Task: estimate the r²SCAN result for La2Pd4Ga5 (Fmmm).
Answer: volume 19.2 A^3/atom

Q: What does r²SCAN+rVV10 give for C6H8MnO4 (C2/c, monoclinic)?
A: The volume is 9.4 A^3/atom.
In the lab, it shows a volume of 9.66 Å³/atom (120 K, diffraction).

Task: estimate the r²SCAN result for TaWIr6 (P-6m2, hexagonal).
Answer: volume 14.6 A^3/atom

Q: What does r²SCAN give for Sr3Pd7Au2 (R-3m, rhombohedral)?
A: The volume is 19.9 A^3/atom.

Q: What does r²SCAN give for CaMgCu10 (Pmmm)?
A: The volume is 14.1 A^3/atom.

Q: What does r²SCAN give for Ti3Rh (Cmcm, orthorhombic)?
A: The volume is 15.7 A^3/atom.

Q: What does r²SCAN give for Ag2InGa2 (P63/mmc, hexagonal)?
A: The volume is 20.5 A^3/atom.

Task: estimate the r²SCAN result for La2HAsO (I-4m2, tetragonal).
Answer: volume 19.5 A^3/atom